First-principles data

formula; space group; case; method; result; lab value
Mg6SeTe5; Cm; -; PBEsol; "D_calc 3.724 g cm⁻³; mean NN distance 2.699 Å; lattice parameter a 7.778 Å; unit-cell parameter b 13.48 Å; c-axis length 7.778 Å; lattice parameter β (conventional cell) 109.4 °"; -
Hg2GaAlO4; P-3m1; -; PBE; "D_calc 8.854 g cm⁻³; mean NN distance 2.092 Å; lattice parameter a 2.995 Å; c-axis length 13.56 Å; mean bond length between the Hg site and its 2 nearest neighbours 2.410 Å"; -
ordered IrNiSi0.5Ge1.5; Pm; -; PBEsol; "D_calc 11.11 g cm⁻³; mean NN distance 2.370 Å; lattice parameter a 5.419 Å; unit-cell parameter b 3.464 Å; c-axis length 5.954 Å; lattice parameter β (conventional cell) 90.25 °"; -
HfZrS4; P21/m; -; PBE; "D_calc 5.404 g cm⁻³; mean NN distance 2.568 Å; lattice parameter a 6.983 Å; unit-cell parameter b 3.828 Å; c-axis length 9.475 Å; lattice parameter β (conventional cell) 105.1 °"; -
Sr2HfSnO6; P4/mmm; -; PBEsol; "D_calc 6.956 g cm⁻³; mean NN distance 2.206 Å; lattice parameter a 5.757 Å; c-axis length 4.095 Å; d_avg (Sr site to first-shell neighbours) 2.880 Å"; -
YScAlN3; P21; -; PBE; "D_calc 4.037 g cm⁻³; mean NN distance 1.999 Å; lattice parameter a 6.136 Å; unit-cell parameter b 5.051 Å; c-axis length 6.165 Å; lattice parameter β (conventional cell) 119.1 °"; -
TiS2; P-3m1; -; PBE+D3(BJ); "D_calc 3.451 g cm⁻³; mean NN distance 2.409 Å; lattice parameter a 3.358 Å; c-axis length 5.519 Å; mean bond length between the Ti site and its 6 nearest neighbours 2.409 Å"; density 3.21 g/cm³ (polycrystal), a = 3.405, c = 5.699 Å (1T)
spinel CdAl2S4; Fd-3m; -; PBEsol; "D_calc 3.630 g cm⁻³; mean NN distance 2.433 Å; lattice parameter a 10.25 Å; mean bond length between the Cd site and its 4 nearest neighbours 2.472 Å"; density 3.65 g/cm³ (spinel, metastable high-pressure phase, X-ray density), a = 10.24 Å (spinel, metastable high-pressure phase)
KNaH2O2; Pm; -; PBEsol; "D_calc 2.018 g cm⁻³; mean NN distance 1.461 Å; lattice parameter a 3.879 Å; unit-cell parameter b 3.837 Å; c-axis length 5.528 Å; lattice parameter β (conventional cell) 106.0 °"; -
TiFe; Pm-3m; -; PBEsol; "D_calc 6.971 g cm⁻³; mean NN distance 2.522 Å; lattice parameter a 2.912 Å; mean bond length between the Fe site and its 8 nearest neighbours 2.522 Å"; density 6.5 g/cm³ (298 K, as-cast), a = 2.979 Å
CaCu3Pt4O12; Im-3; -; PBE; "D_calc 9.104 g cm⁻³; mean NN distance 1.994 Å; lattice parameter a 7.599 Å; mean bond length between the Pt site and its 6 nearest neighbours 2.049 Å"; a = 7.489 Å (diffraction)
CuAlSb2P2; C2; -; PBEsol; "D_calc 5.266 g cm⁻³; mean NN distance 2.395 Å; lattice parameter a 10.69 Å; unit-cell parameter b 4.307 Å; c-axis length 6.996 Å; lattice parameter β (conventional cell) 129.2 °"; -
Ga3As2Sb; Imm2; -; PBE; "D_calc 5.170 g cm⁻³; mean NN distance 2.520 Å; lattice parameter a 4.181 Å; unit-cell parameter b 12.53 Å; c-axis length 5.898 Å; mean bond length between the Ga site and its 4 nearest neighbours 2.559 Å"; -
TiNbN2; I41/amd; -; r2SCAN; "D_calc 6.897 g cm⁻³; mean NN distance 2.129 Å; lattice parameter a 4.335 Å; c-axis length 8.651 Å; minimum nearest-neighbour distance for Nb 2.168 Å"; -
Sc3GaO6; R3; -; PBEsol; "D_calc 4.525 g cm⁻³; mean NN distance 2.004 Å; lattice parameter a 5.232 Å; c-axis length 13.96 Å; mean bond length between the Sc site and its 6 nearest neighbours 2.113 Å"; -
KI; Pm-3m; +1.6% biaxial strain parallel to (110); PBEsol; "D_calc 3.573 g cm⁻³; mean NN distance 3.652 Å; shortest I nearest-neighbour distance 3.652 Å; distance from I to its farthest first-shell neighbor 3.723 Å; perpendicular strain ε⊥ along the (110) normal -1.347 %"; unstrained KI (Fm-3m): density 3.13 g/cm³ (theoretical density)